crystal & space group & system & functional & remark & highest-frequency Γ mode without LO–TO splitting [cm-1] & experiment \\
\hline
CaCoNiBi2 & I-4m2, No. 119 & - & MACE-MPA-0 (machine-learned potential) & doubtful: it relaxed to a cell whose proportions differ from the given one's by over 8%; without LO-TO splitting & 174 & - \\
copper indium sulfide & P3m1, No. 156 & - & PET-MAD-S 1.6 (machine-learned potential) & without LO-TO splitting & 345 & CuInS2 (I-42d): highest zone-centre phonon = 328 cm⁻¹ (infrared spectroscopy) \\
SrCuOS & Cmcm & - & DFT (PBEsol) & without LO-TO splitting & 535 & - \\
Te8Se & C2, No. 5 & - & DFT (PBEsol) & without LO-TO splitting & 158 & - \\
ZnSiO3 & R32 & - & DFT (PBEsol) & without LO-TO splitting & 795 & - \\
delafossite CuInO2 & R-3m & -2% uniaxial strain along [0001] & PET-OMat-S+D3(BJ) (machine-learned potential) & without LO-TO splitting & 670 & unstrained CuInO2 (3-layer polytype, R-3m): highest zone-centre phonon = 678 cm⁻¹ (powder, Raman) \\
rock-salt magnesium sulfide & Fm-3m, No. 225 & -1.5% strain along the [001] axis, no transverse cell relaxation & DFT (PBEsol) & without LO-TO splitting & 280 & unstrained MgS (Fm-3m): highest zone-centre phonon = 240 cm⁻¹ (infrared spectroscopy) \\
Hf2CN & P4/mmm & -2.4% biaxial strain in the (001) plane & DFT (PBE) & without LO-TO splitting & 598 & - \\
HfW5N6 & P-31m & - & MACE-MPA-0 (machine-learned potential) & without LO-TO splitting & 601 & - \\
CaTaVO6 & F-43m, No. 216 & - & MACE-MPA-0+D3(BJ) (machine-learned potential) & without LO-TO splitting & 929 & - \\
2H-tin disulfide & - & +1.6% (0001) biaxial strain & PBE+D3(BJ) & without LO-TO splitting & 322 & unstrained SnS2 (P-3m1): highest zone-centre phonon = 339 cm⁻¹ (single crystal, room-temperature far-infrared reflectivity) \\
CsCl-type ZrCu & - & - & PET-OMat-S (machine-learned potential) & without LO-TO splitting & 156 & - \\
full-Heusler MnCo2Ge & - & - & DFT (PBEsol) & without LO-TO splitting & 277 & - \\
CSi9 & R3m, No. 160 & - & PET-MAD-S 1.6 (machine-learned potential) & without LO-TO splitting & 754 & - \\
InGaAlP3 & Imm2, No. 44 & - & PET-OMat-S (machine-learned potential) & without LO-TO splitting & 419 & - \\
Gd3La3Ga2O10 & Fmm2, No. 42 & - & MACE-MPA-0 (machine-learned potential) & without LO-TO splitting & 530 & - \\